{"formula": "BaYAuTe3", "sg": "Cmcm", "xc": "HSE06", "median energy of the optical transitions [eV]": 4.415}
{"formula": "RhPd3As8", "sg": "R-3", "xc": "PBEsol", "remark": "without LO-TO splitting", "highest zone-center phonon [cm-1]": 260}
{"formula": "PtMnSe4", "sg": "#12", "case": "free-standing 2D crystal, layer number N = 1", "xc": "LDA", "remark": "not the ground state", "largest spin moment on one atom [μB]": 2.968}
{"formula": "Al3Ni3PtCo", "sg": "#99", "case": "(110) slab, 6.0-Å-thick slab", "xc": "r2SCAN", "mean distance to the nearest neighbour [Å]": 2.408, "distance between the film's outermost nuclei [Å]": 4.319, "shortest distance between two atoms [Å]": 2.329}
{"formula": "Nb5Ta4", "sg": "#164", "case": "Pb_{Ta} (next to 8 Nb), sublattice concentration 1/16", "xc": "r2SCAN+rVV10", "density of states within about 0.4 eV of the Fermi level [states/eV per atom]": 1.203}
{"formula": "La2RuAgC", "sg": "P4/mmm", "case": "Cd substituting for Ag, 1 in 6", "xc": "r2SCAN", "density of states within about 0.4 eV of the Fermi level [states/eV per atom]": 0.493}
{"formula": "Al2NiTi", "sg": "#63", "case": "(001) slab, 12.5-Å-thick slab", "xc": "r2SCAN+rVV10", "surface energy [J/m2]": 2.52}
{"formula": "HfAu4Ga", "case": "(100) film, about 7 Å thick ({110} on the underlying tetragonal axes), with Ni for the outermost Au", "xc": "PBEsol", "mean distance to the nearest neighbour [Å]": 2.550, "height between the outermost atoms [Å]": 4.609, "distance from a replaced site to the nearest atom of the rest of the film [Å]": 2.381}
{"formula": "AgI", "sg": "#186", "case": "V_{I}^{×} (site 1 of 2), cell size N_atoms = 32", "xc": "HSE06+D3(BJ)", "remark": "doubtful", "net spin moment of the cell [μB]": 0.500, "largest spin moment on one atom [μB]": 0.061}
{"formula": "corundum-type In2O3", "sg": "R-3c", "case": "P substituting for O, 1 in 18", "measured": "undoped In2O3 (rhombohedral (corundum-type), from the matched diffraction card and hexagonal indexing, R-3c): optical gap = 3.08 eV (powder, UV-visible absorption)", "xc": "HSE06", "theoretical widest gap near the Fermi level [eV]": 0.719, "theoretical gap between filled and empty levels [eV]": 0.719, "net spin moment of the cell [μB]": 1, "largest spin moment on one atom [μB]": 0.534}
{"formula": "Rh2CaBa3O9", "sg": "#164", "case": "Co_{Rh}, sublattice concentration 1/4", "xc": "PBEsol", "lattice constant a [Å]": 5.720, "lattice constant c [Å]": 7.079, "mean distance from the doped site to its 6 nearest neighbours [Å]": 1.891, "change in volume per atom [%]": -1.707}
{"formula": "Zr4AlN2", "sg": "Cmcm", "xc": "PBEsol", "remark": "doubtful: it relaxed to a cell whose proportions differ from the given one's by over 8%", "density of states within about 0.4 eV of the Fermi level [states/eV per atom]": 0.412}
{"formula": "K3Na2I5", "sg": "Immm", "xc": "PBEsol", "remark": "without LO-TO splitting", "highest zone-center phonon [cm-1]": 144}
{"formula": "kotulskite (PdTe)", "sg": "#194", "case": "(10-10) slab, 10.8-Å-thick slab", "xc": "r2SCAN", "mean distance to the nearest neighbour [Å]": 2.759, "distance between the film's outermost nuclei [Å]": 9.418, "shortest distance between two atoms [Å]": 2.741}
{"formula": "Ga3Pt4ScLa2", "sg": "#115", "case": "Ga_{Pt}^{×} (site 2 of 3), cell size N_atoms = 30", "xc": "BEEF-vdW", "density of states within about 0.4 eV of the Fermi level [states/eV per atom]": 0.692}
{"formula": "Ti8C3N4", "sg": "#12", "case": "V_{Ti}^{×} (next to 3 C and 2 N), cell size N_atoms = 30", "xc": "HSE06", "density of states within about 0.4 eV of the Fermi level [states/eV per atom]": 0.226}
{"formula": "NaH3O2", "sg": "#61", "case": "V_{Na}^{×}, 48-site supercell, all Δμ = 0 relative to the elemental phases", "xc": "HSE06+D3(BJ)", "remark": "doubtful: it includes the strain energy of another functional's geometry", "formation energy [eV]": 5.56}
{"formula": "Cu4PdMg5", "sg": "#123", "case": "(110) slab, 8.8-Å-thick slab", "xc": "r2SCAN", "density of states within about 0.2 eV of the Fermi level [states/eV per atom]": 0.369}
{"formula": "IrRh2Co4", "sg": "C2/m", "case": "(100) surface, 8.5 Å film", "xc": "HSE06", "remark": "doubtful", "work function [eV]": 4.36}
{"formula": "In5Sb2PS3", "sg": "#25", "xc": "r2SCAN", "hole mass (harmonic mean over directions) [m_e]": 0.170, "median energy of the optical transitions [eV]": 4.146, "energy of mixing from In5Sb3S3 and In5P3S3 in the Pmm2 structure [meV/atom]": 17.10}
{"formula": "PdBaO3", "sg": "#186", "xc": "SevenNet-0 (machine-learned potential)", "bulk modulus [GPa]": 51}
{"formula": "Cd2Al8As7PS2", "sg": "Pm", "xc": "HSE06", "theoretical band gap [eV]": 2.25}
{"formula": "GdOCl", "sg": "#129", "case": "(100) slab, 5.8-Å-thick slab", "xc": "HSE06", "magnetic moment [μB/atom]": 2.33}
{"formula": "MgLaIrGe2", "sg": "I-4m2", "xc": "r2SCAN+SOC", "density of states within about 0.2 eV of the Fermi level [states/eV per atom]": 0.458}